{"compound": "hexagonal InGaO3", "space_group": "P63/mmc", "method": "DFT-PBEsol", "elastic constant C33 [GPa]": 278.1, "elastic constant C44 [GPa]": 92.45, "Poisson's ratio (Hill average)": 0.320, "longitudinal speed of sound in a polycrystal [km/s]": 6.567, "transverse speed of sound in a polycrystal [km/s]": 3.381, "elastic Debye temperature [K]": 498.2}
{"compound": "Te2MoS9", "space_group": "Cmmm, No. 65", "method": "DFT-PBE", "formation energy [eV/atom]": 0.3}
{"compound": "2H-SiGe", "system": "biaxially strained by +2% in the (0001) plane", "method": "DFT-PBEsol", "remark": "without LO-TO splitting", "highest zone-center phonon [cm-1]": 396, "experiment": "Si0.5Ge0.5 (diamond-type random alloy, Fd-3m): highest zone-centre phonon 490 cm⁻¹ (film, 300 K, Raman scattering)"}
{"compound": "InCo2ZrSc", "space_group": "Cmmm, No. 65", "system": "under 5 GPa", "method": "DFT-PBE", "volume [Å³/atom]": 16}